Calculated properties

Compound & Symmetry & System & Theory & Remark & Result & observed \\
\hline
Mn4Fe2Si5Ge & No. 44 & - & DFT-r2SCAN & - & volume 13.8 Å³/atom & - \\
CsAuSe3 & No. 15 & - & DFT-r2SCAN & - & volume 33.0 Å³/atom & volume 31.67 Å³/atom (diffraction) \\
LuTlS2 & No. 166 & - & DFT-PBEsol & - & bulk modulus 54 GPa & - \\
K4GaI5 & No. 79 & - & DFT-PBEsol & - & static dielectric constant 9.2 & - \\
Al2Ga2As3Sb & No. 38 & - & GFN1-xTB (tight binding) & - & highest zone-centre vibration of the computed cell 350.1 cm⁻¹ & - \\
moncheite (PtTe2) & - & - & DFT-r2SCAN & without LO-TO splitting & highest zone-center phonon frequency 168 cm-1 & - \\
PbGeTe4 & I422 & - & PET-MAD-S 1.6 (machine-learned potential) & - & highest zone-centre vibration of the computed cell 176.7 cm⁻¹ & - \\
HfNi2Si2 & No. 139 & [001] axis strained by +2%, remaining dimensions unchanged & DFT-HSE06 & - & calculated band gap 0.00 eV & - \\
Li2RuZnC6N6 & No. 225 & - & MACE-MPA-0 (machine-learned potential) & - & lowest optical phonon at the zone centre (negative if imaginary) -57.02 cm⁻¹ & - \\
Cs2RuBr2Cl4 & No. 139 & - & vdW-DF2 & - & volume 32.7 Å³/atom & - \\
Ti5NbRh2 & No. 115 & - & DFT-r2SCAN & - & formation energy -0.43 eV/atom & - \\
BaCuInSi2 & I-4m2 & - & DFT-HSE06 & - & density of states within about 0.2 eV of the Fermi level 0.149 states/eV per atom & - \\
Al4PAs2Sb & No. 160 & ε_[0001] = +3%, uniaxial & DFT-r2SCAN & - & lattice constant a 4.041 Å; lattice constant c 41.14 Å; density 3.515 g/cm³; mean distance to the nearest neighbour 2.477 Å; shortest distance from P to its first shell of neighbours 2.414 Å; longest distance from P to its first shell of neighbours 2.454 Å & - \\
YZr2Cu & No. 99 & - & MACE-MPA-0 (machine-learned potential) & - & volume 22.4 Å³/atom & - \\
Sr2TlInCl6 & R3 & - & DFT-PBEsol & - & elastic constant C33 19.45 GPa; elastic constant C44 8.36 GPa; highest zone-centre vibration of the computed cell 227.6 cm⁻¹; Poisson's ratio (Hill average) 0.367; longitudinal speed of sound in a polycrystal 2.824 km/s; transverse speed of sound in a polycrystal 1.294 km/s & - \\
Na2MoF5 & No. 123 & - & evGW0@r²SCAN & not the ground state & calculated band gap 4.62 eV & - \\
Al2PtPd & No. 123 & - & DFT-HSE06 & - & calculated band gap 0.00 eV & - \\
K2PbSb2 & No. 72 & - & DFT-HSE06 & - & volume 42.3 Å³/atom & - \\
Ta3Cr & Pm-3n & on the lattice of Mo3Cr & DFT-r2SCAN & doubtful: two programs disagree under PBEsol & largest spin moment on one atom 1.915 μB & - \\
LiScNiSi & No. 216 & (001) in-plane biaxial strain of +1.2% & PET-OMat-S (machine-learned potential) & - & energy relative to the unstrained cell 2.525 meV/atom; mean in-plane stress, positive in tension 2.496 GPa & - \\
B5N2P2As & No. 119 & - & GFN1-xTB (tight binding) & without LO-TO splitting & highest zone-center phonon frequency 908 cm-1 & - \\
NaSe3 & No. 44 & - & DFT-PBEsol & - & lowest optical phonon at the zone centre (negative if imaginary) 63.13 cm⁻¹ & - \\
BaSrZrPdO6 & F-43m & - & DFT (LDA) & - & highest zone-centre vibration of the computed cell 813.7 cm⁻¹ & - \\
CSi4 & No. 44 & - & DFT-PBEsol & - & volume 15.4 Å³/atom & - \\